PBEsol run on Cu₂S₃Sn [Cc, #9] finished: formation enthalpy = -0.38 eV per atom [experiment: formation enthalpy = -264 kJ/mol (from its formation enthalpy from sulphides)]
HSE06 run on Fe₃Pt₄Ti₂ [C2/m, #12], (001) surface plane, 15.3 Å film finished: computed E_gap = 0.00 eV
rev-vdW-DF2 run on AsPdY [Pnma, #62], (100) surface plane, 6.9 Å film (remark: doubtful: it includes the strain energy of another functional's geometry) finished: γ_surf = 1.56 J m-2
r2SCAN run on RbMnP [P4/nmm], (101) surface, 14.5 Å film (remark: doubtful) finished: magnetization M = 0.83 μB per atom
HISS run on AgO₄Ru [C2/c, #15] (remark: doubtful: the cell isn't fully relaxed) finished: D(E) averaged from about 0.4 eV below to about 0.4 eV above EF = 0.239 states/eV per atom
PBEsol run on AuCdRbS₂ [Pcca, #54], (001) surface plane, 3.5 Å film finished: EA = 3.35 eV
HSE06 run on Ge₅Si₂Sn₅ [P3m1, #156], Sb dopant on a Ge site (Sb(Ge)) (site 1 of 5), 1 in 15 (remark: doubtful: it includes the strain energy of another functional's geometry) finished: substitution energy E_sub = 0.75 eV
rev-vdW-DF2 run on Ga₂Te₅ [C2/m, #12] finished: bulk elastic modulus = 22 GPa
r2SCAN run on GaIn₅Sb₆ [C2, #5], (100) surface plane, 13.7 Å film finished: γ_surf = 0.45 J m-2
HSEsol run on Ir₄Mg [I4/m, #87], (110) surface plane, 4.3 Å film finished: computed E_gap = 0.00 eV
r2SCAN+SOC run on AuBiIn₂Sn [P3m1, #156], (112̄0) surface plane, 9.0 Å film (remark: doubtful: it includes the strain energy of another functional's geometry) finished: γ_surf = 0.52 J m-2
r2SCAN run on LaCuIn2 [Cmcm] finished: formation enthalpy = -0.46 eV per atom